Computed values

| Compound | Space group | System | measured | Functional | Remark | Result |
|---|---|---|---|---|---|---|
| RuCu₂Al | No. 225 | - | - | PW91 | - | cell volume per atom 13.1 Å3/atom |
| ScAlN₂ | No. 160 | -1.6% uniaxial strain along [1-100] | - | DFT (PBEsol) | doubtful | electron effective mass m* 1.77 m₀ |
| TiGa₃ | No. 123 | - | TiGa3 (I4/mmm): volume = 15.75 Å³/atom (diffraction) | DFT (PBE) | - | cell volume per atom 17.3 Å3/atom |
| half-Heusler TiNiGe | F-43m | at 6 GPa | - | DFT (PBEsol) | - | lowest optical phonon frequency at Γ (imaginary shown as negative) 261.4 1/cm; average κL at 300 K 28.96 W/(m K); average lattice thermal conductivity of the isotopically pure crystal at 300 K 32.31 W/(m K) |